First-principles data

- V2MnBr6 (C2/m, no. 12): r²SCAN+rVV10 (remark: not the ground state) theoretical largest gap near E_F 1.590 eV, theoretical energy gap between occupied and unoccupied states 1.590 eV
- wurtzite-stannite Cu2CdSiSe4: HSEsol theoretical largest gap near E_F 1.601 eV, theoretical energy gap between occupied and unoccupied states 1.601 eV
- hexagonal dilithium peroxide, Re_Li center (site 1 of 2), 1 in 16: DSH (remark: doubtful) theoretical largest gap near E_F 4.016 eV [measured: undoped LiO (P63/mmc): optical gap = 3.0 eV (powder, 295 K, UV/Vis diffuse reflectance)]
- α-diarsenic tritelluride, substitutional vanadium on the tellurium site (site 3 of 3), 1 in 18: SCAN+rVV10 (remark: doubtful: the moment doesn't fit the electron count, so bands are partly filled on this k-mesh) theoretical largest gap near E_F 0.300 eV, theoretical energy gap between occupied and unoccupied states 0.000 eV [measured: undoped As2Te3 (C2/m): band gap = 1.0 eV (298 K)]
- fergusonite YNbO4 (C2/c), Gd substituting for Nb, 1 in 4: HSE theoretical largest gap near E_F 3.006 eV, theoretical energy gap between occupied and unoccupied states 1.812 eV, total spin magnetic moment of the cell 5 Bohr magnetons, max. atomic spin moment m_s 6.891 Bohr magnetons [measured: undoped YNbO4 (monoclinic fergusonite, C2/c): band gap = 4.55 eV (powder, UV-vis diffuse reflectance)]
- BaHfN2 (P4/nmm, no. 129): r²SCAN50 theoretical largest gap near E_F 4.957 eV, theoretical energy gap between occupied and unoccupied states 4.957 eV [measured: band gap = 2.17 eV (polycrystal, optical absorption edge)]
- BeAg2GeO4 (I-4, no. 82), Pb_Ag center (site 2 of 2), 1 in 8: SG4 theoretical largest gap near E_F 1.038 eV, theoretical energy gap between occupied and unoccupied states 0.000 eV
- RaGa2SiSe6 (P1, no. 1), V_Se^{0} center (site 5 of 6), 30-atom cell: r²SCAN theoretical largest gap near E_F 2.370 eV, theoretical energy gap between occupied and unoccupied states 2.370 eV